PET-OMat-S (machine-learned potential) gives HfCrN2 in No. 187 an average volume per atom of 10.2 Å^3/atom. PBE+D3(BJ) gives hafnium trisulfide in No. 11 ((001) biaxial strain, ε = +1.5%) (remark: doubtful) a ⟨ε∞⟩ of 7.507 and an orientationally averaged refractive index in the long-wavelength limit of 2.740. r2SCAN meta-GGA gives ordered Cs0.5Rb0.5SrCl3 in No. 38 ((001) biaxial strain, ε = +0.5%) a total energy per atom referenced to zero strain of 0.104 meV atom⁻¹ and a mean in-plane stress (negative in compression) of 0.133 GPa. PET-MAD-S 1.6 (machine-learned potential) predicts that RuCu2Al6 in No. 69 has an average volume per atom of 16.2 Å^3/atom. PBE+D3(BJ) predicts that AuBiCl4 in Cmmm has an average volume per atom of 28.7 Å^3/atom. PET-MAD-S 1.6 (machine-learned potential) gives ordered GaSb0.8As0.2 in No. 119 a lowest zone-center optical phonon frequency (negative if imaginary) of 49.78 cm^-1. HSE06 hybrid DFT gives CuAu-I-type GaSb0.5As0.5 a calculated direct gap Eg,dir of 0.387 eV. Experiment gives GaSb0.5As0.5 (alloy, F-43m) a band gap of 0.81 eV. DFT-LDA predicts that Cd2PbSSe2 in No. 119 (keeping the Cd2HgSSe2 lattice) has a calculated direct gap Eg,dir of 0.897 eV. DFT (PBE) gives a sheet of ordered SnGePI0.5Br0.5 a harmonic mean of the directional hole effective masses of 0.508 m0. SevenNet-0 (machine-learned potential) gives titanium orthosilicate in No. 160 an E_f of -2.94 eV per atom. DFT (PBE) gives copper scandium oxide in No. 166 (keeping the CuInO2 lattice) (remark: without LO-TO splitting) a highest phonon wavenumber at q = 0 (without LO–TO splitting) of 597 cm^-1. DFT (PBE) predicts that ordered CdSe0.4Te0.6 in No. 12 (remark: doubtful) has a D(E) averaged from about 0.2 eV below to about 0.2 eV above EF of 0.329 states/eV per atom. PBE+D3(BJ) gives Au2WS4 in No. 111 (uniaxial strain ε = -3% along [110]) a mean lateral strain ε_lat of 1.121 %. DFT (PBE) gives NiAs-type molybdenum mononitride in No. 194 (uniaxial strain ε = +1.5% along [11-20]) a D(E) averaged from about 0.2 eV below to about 0.2 eV above EF of 0.468 states/eV per atom, a mean Fermi velocity ⟨vF⟩ of 6.873 10⁵ m/s, a total energy per atom referenced to zero strain of 2.989 meV atom⁻¹ and a longitudinal stress in uniaxial tension (+) or compression (−) of 6.512 GPa. GW (G₀W₀@PBE) gives zinc blende tin carbide in No. 216 a calculated Eg of 1.33 eV. MACE-MPA-0 (machine-learned potential) gives hafnium silicate in No. 65 (remark: without LO-TO splitting) a highest phonon wavenumber at q = 0 (without LO–TO splitting) of 834 cm^-1. As measured, HfSiO4 (I41/amd) has a highest zone-centre phonon of 1022 cm⁻¹ (powder, Raman spectroscopy).